compound	space group	case	theory	remark	result	observed
hexagonal Ni$_{2}$In	#194	6 GPa	PBE	-	average volume per atom 13.6 Å³ per atom	Ni2In (P63/mmc) at ambient pressure: volume 13.56 Å³/atom (diffraction)
half-Heusler TiPtGe	F-43m	+0.8% biaxial strain in the (001) plane	PBE	-	direction-averaged hole mass m$_{h}$ (harmonic mean) 0.639 m₀; E$_{strained}$ − E$_{unstrained}$ 1.272 meV per atom; mean in-plane stress σ$_{∥}$ (positive = tensile) 1.413 GPa	-
Bi1 O3 Ru1	#161	(11$\bar{2}$0) plane strained biaxially by -1%	PBEsol	-	computed band gap E$_{g}$ 0.00 eV	-
Ga1 O4 V1	#65	-	MACE-MPA-0 (machine-learned potential)	-	G$_{Hill}$ 82.09 GPa; Young's modulus (Voigt–Reuss–Hill average) 212.8 GPa	-
Hf1 N1	#194	-	LDA	doubtful: it includes the strain energy of another functional's geometry	heat of formation -2.09 eV/atom	Hf1 N1 (Fm-3m): formation enthalpy -369.3 kJ/mol, or -1.914 eV/atom (298 K)
Hf1 O4 Ti1	#26	-	AM05	-	computed band gap E$_{g}$ 2.66 eV	Hf1 O4 Ti1 (orthorhombic, Pbcn): optical gap 3.42 eV (film, as deposited, indirect allowed transition, XPS Hf:Ti 0.48:0.52, optical absorption)
Ag3 Cl4 Li1	#215	(001) plane strained biaxially by -1%	CHGNet 0.3.0 (machine-learned potential)	-	E$_{strained}$ − E$_{unstrained}$ -0.036 meV per atom; mean in-plane stress σ$_{∥}$ (positive = tensile) 0.014 GPa	-
Cu1 Ga2	#123	with the lattice vectors of Al$_{2}$Cu	PBE	-	average nearest-neighbor distance ⟨d$_{NN}$⟩ 2.516 Å; average Ga-site bond length (4 nearest neighbors) 2.516 Å	-
α-quartz SiO$_{2}$	#154	-	HSE06@PBE	-	computed band gap E$_{g}$ 7.67 eV	band gap 9.0 eV (quartz, approximate)
BaCaHfTiO6	I-4	-	LDA	-	average electron effective mass 1.77 m₀	-
Mo1 S4 W1	#187	(0001) plane strained biaxially by -1.2%	LDA (VWN)	-	direction-averaged hole mass m$_{h}$ (harmonic mean) 0.726 m₀	-
Br2 Mn1	#12	4.5 GPa	r2SCAN	-	maximum site-projected spin moment 4.459 μB	Br2 Mn1 (trigonal, P-3m1) at ambient pressure: ordered moment 5 μB (for Mn, 1.35 K)
Cd2 S3 Sn1	#139	-	LDA	-	heat of formation -0.70 eV/atom	-
Te2 W1	-	sheet, +3% equibiaxial in-plane strain	PBEsol	-	computed band gap E$_{g}$ 0.91 eV	-
rhombohedral Sb	R-3m	+1.5% uniaxial strain along [11-20], other dimensions held	r2SCAN	-	E$_{strained}$ − E$_{unstrained}$ 2.115 meV per atom; uniaxial normal stress (compression negative) 1.383 GPa	-
Mo1 S2 Se2 W1	#187	-	PBEsol	doubtful: it includes the strain energy of another functional's geometry	heat of formation -0.76 eV/atom	-
Br2 P2 Pt1 Zr1	#6	with the lattice vectors of ZrPtP$_{2}$Cl$_{2}$	PBE+D3(BJ)	-	average nearest-neighbor distance ⟨d$_{NN}$⟩ 2.480 Å; d$_{avg}$ (Br site to first-shell neighbours) 2.657 Å	-
C5 Mo2 Ta1 W2	#156	-	r2SCAN	-	density of electronic states g(E) within roughly 0.2 eV on either side of the Fermi level 0.263 states/eV per atom	-
Fe2 Ni3 Pt3	#99	(001) plane strained biaxially by -1.5%	PBEsol	-	density of electronic states g(E) within roughly 0.2 eV on either side of the Fermi level 0.902 states/eV per atom; spin polarisation of the electronic states near the Fermi level -57.19 %; maximum site-projected spin moment 3.005 μB; E$_{strained}$ − E$_{unstrained}$ 5.680 meV per atom; mean in-plane stress σ$_{∥}$ (positive = tensile) -4.915 GPa	-
Au2 I6 Li1 Sb1	#83	-	SevenNet-l3i5+D3(BJ) (machine-learned potential)	doubtful: it relaxed to a cell whose proportions differ from the given one's by over 8%	heat of formation -0.27 eV/atom	-
Sc2Se2Te	I-4m2	-	MS2	doubtful	average electron effective mass 0.20 m₀	-
La2ScRuO6	Fm-3m	-	MACE-MPA-0 (machine-learned potential)	-	heat of formation -2.84 eV/atom	-
Hf3TiN4	I4/mmm	+2.4% biaxial strain in the (001) plane	optB88-vdW	-	density of electronic states g(E) within roughly 0.2 eV on either side of the Fermi level 0.377 states/eV per atom	-
C1 N4 Ta2 W3	#38	-	PBEsol	-	heat of formation -0.68 eV/atom	-